First-principles data

With DFT (PBEsol), we obtain for VFeCoGa [F-43m, #216] (+1.6% [001] uniaxial strain, lateral dimensions fixed) a N(E) within ~0.2 eV of E_F of 0.816 states/eV per atom, an average electron speed at the Fermi level of 1.461 10⁵ m/s, a spin polarization P close to the Fermi level of 80.32 %, a largest local magnetic moment (spin contribution) of 0.551 μ_B, an E_MCA (positive: easy axis, negative: easy plane) of 0.004 meV per atom and a uniaxial magnetocrystalline anisotropy constant K_u (positive for easy axis) of 0.062 MJ/m³.
Calculations on Ga2GeN [P63/mmc] with DFT (r2SCAN) yield an E_form of 0.22 eV atom⁻¹.
Calculations on Cu2CaSiSSe3 [Cm, #8] with DFT (PBEsol) yield a V/N of 21.6 A^3/atom.
With HSE06+D3, we obtain for C8H6N2O2S4 [P-1] (at 1.5 GPa) a V/N of 11.5 A^3/atom. In the lab, C8H6N2O2S4 (P-1) at ambient pressure shows a volume of 12.81 Å³/atom (298 K, diffraction).
Calculations on MoIrNi [P21/m, #11] (-1.5% (001) biaxial strain, out-of-plane dimension fixed) with DFT (r2SCAN) yield a N(E) within ~0.2 eV of E_F of 0.702 states/eV per atom and a mean in-plane stress (negative in compression) of -10.47 GPa.
Calculations on MgFePd6 [P4/mmm, #123] (under biaxial strain of -2% in the (001) plane) with PBEsol+SOC yield a N(E) within ~0.2 eV of E_F of 0.891 states/eV per atom, a largest local magnetic moment (spin contribution) of 3.154 μ_B and a largest absolute orbital contribution to an atom's magnetic moment of 0.058 μ_B.
Calculations on Ag2CdPbO4 [P2/m, #10] with DFT (r2SCAN) yield an avg. NN distance at the Ag site (6 neighbors) of 2.580 Å.
Calculations on LaY3Hf4O14 [R-3m, #166] (under biaxial strain of -0.5% in the (0001) plane) with PET-MAD-S 1.6+D3(BJ) (machine-learned potential) yield an E(ε) − E(0) of 0.760 meV per atom and a mean in-plane stress (negative in compression) of -1.858 GPa.
Calculations on 3C-SiC (+2% (111) biaxial strain, out-of-plane dimension fixed) with DFT (PBEsol) yield a lowest optical-branch frequency at the BZ center (negative for an imaginary mode) of 746.0 cm⁻¹, a one-third of the trace of the high-frequency dielectric tensor of 7.164, a static refractive index n(0) averaged over directions of 2.676 and a birefringence (n_e − n_o) of -0.030. Measurements on unstrained SiC (3C, F-43m) find an electronic permittivity of 6.38 (298 K). Measurements on unstrained SiC (cubic, F-43m) find a refractive index of 2.65 (at 589 nm). Measurements on unstrained SiC (phase not stated) find a size of the birefringence of 0.043 (single crystal, at 589 nm).
Calculations on ScCo5 [P6/mmm, #191] with DFT (PBEsol) yield a cell length a of 4.685 Å, a lattice parameter c of 3.914 Å, a ρ of 7.580 g/cm³ and an avg. NN distance r_NN of 2.415 Å.
Calculations on Mn3Pb [Pm-3m, #221] with PET-OMat-S (machine-learned potential) (remark: not the ground state) yield a V/N of 16.7 A^3/atom.
With hybrid DFT (HSE06), we obtain for BaMgTe2 [P4/mmm, #123] a calculated energy gap of 0.40 eV.
Calculations on full-Heusler MnNi2Sb (-1% [001] uniaxial strain) with DFT (PBEsol) yield a N(E) within ~0.2 eV of E_F of 0.550 states/eV per atom, an average electron speed at the Fermi level of 4.529 10⁵ m/s, a spin polarization P close to the Fermi level of -10.94 %, a largest local magnetic moment (spin contribution) of 3.492 μ_B, an E(ε) − E(0) of -0.147 meV per atom and a uniaxial stress σ (positive in tension) of 0.162 GPa.
With SCAN+rVV10, we obtain for DyPo [R-3m, #166] a net magnetization of 0.00 μB per atom.
Calculations on Mg3Pt2Sn2 [R-3m] with DFT (r2SCAN) yield a ρ of 8.614 g/cm³, an avg. NN distance r_NN of 2.726 Å, a cell length a of 4.611 Å, a lattice parameter c of 22.00 Å and an avg. NN distance at the Sn site (10 neighbors) of 2.937 Å.
Calculations on Zr2WHf2C5 [R-3m, #166] with DFT (r2SCAN) yield a ρ of 10.67 g/cm³, an avg. NN distance r_NN of 2.283 Å, a cell length a of 3.254 Å, a lattice parameter c of 79.79 Å and an avg. NN distance at the Hf site (6 neighbors) of 2.309 Å.